Computed values

- Al2 C1 Hf4 N1 (No. 164): PBE formation energy -1.0 eV/atom
- Cd2 S2 Se1 Zn1 (No. 44), -1.2% uniaxial strain along [010]: PBEsol (remark: doubtful) mean electronic relative permittivity 6.790, long-wavelength refractive index (mean over directions) 2.606
- Pb1 S3 Ti1 (No. 221), at 1.5 GPa: r²SCAN+rVV10 calculated band gap 0.0 eV
- Cs1 K1 O1 (No. 216), +0.8% biaxial strain in the (111) plane: PBE+D3(BJ) energy relative to the unstrained cell 0.013 meV/atom, mean in-plane stress, positive in tension -0.013 GPa
- O2 Si1 (No. 74): non-SCC DFTB (tight binding) volume 18 Å³/atom [observed: O2 Si1 (P3221): volume = 12.56 Å³/atom (diffraction)]
- As1 Ga4 P1 Sb2 (No. 8), -1% biaxial strain in the (001) plane: PBE volume 26 Å³/atom
- B4 Ge1 Zn1 (No. 47), on the lattice of ZnB4Pb: PBEsol density of states within about 0.2 eV of the Fermi level 0.279 states/eV per atom
- Bi2 Ti1 Zn1 (No. 156), +2.4% biaxial strain in the (0001) plane: PBE strain normal to the (0001) plane -4.546 %
- Al1 B5 N6 (No. 189), -3% uniaxial strain along [1-100]: PBE+D3(BJ) volume 9 Å³/atom
- AuIn (R-3m): PBE+D3(BJ) volume 22 Å³/atom
- Ge2 Mg4 N8 Si1 Sn1 (No. 1): PBE longest distance from N to its first shell of neighbours 2.177 Å
- Cd3 Hg1 S2 Se2 (No. 156), +2% biaxial strain in the (0001) plane: PBE calculated band gap 0.3 eV
- Ca1 Cd1 O2 (No. 123): PBEsol density 5.383 g/cm³, mean distance to the nearest neighbour 2.256 Å, lattice constant a 4.253 Å, lattice constant c 3.146 Å, mean distance from the Cd site to its 4 nearest neighbours 2.127 Å
- N4 Nb2 Ta1 Ti1 (No. 160): PBE volume 11 Å³/atom
- Cd1 Mg3 O4 (No. 6): revTPSS calculated band gap 1.7 eV
- K1 La1 O6 Zr2 (No. 123), at 10 GPa: PBEsol (remark: doubtful) hole mass (harmonic mean over directions) 1.311 m_e
- Mg2Bi (P6/mmm): PBE density 5.409 g/cm³, mean distance to the nearest neighbour 3.110 Å, lattice constant a 5.110 Å, lattice constant c 3.497 Å, mean distance from the Mg site to its 11 nearest neighbours 3.311 Å
- Ge3 O8 Ti1 (No. 65): MACE-MPA-0 (machine-learned potential) formation energy -2.1 eV/atom
- B1 N1 (No. 187): LDA lowest optical phonon at the zone centre (negative if imaginary) 52.78 cm⁻¹
- O4 Ti1 W1 (No. 65), +1.6% uniaxial strain along [010]: PBEsol volume 11 Å³/atom
- Se8 Ta1 W3 (No. 25): PBE+D3(BJ) (remark: doubtful) density of states within about 0.4 eV of the Fermi level 0.259 states/eV per atom
- Al2 Ga1 N3 (No. 8): PBEsol hole mass (harmonic mean over directions) 0.582 m_e
- Hf1 N3 Zr2 (No. 164): WC density of states within about 0.4 eV of the Fermi level 0.321 states/eV per atom
- TiVO4 (Cmmm): MACE-MPA-0 (machine-learned potential) volume 11 Å³/atom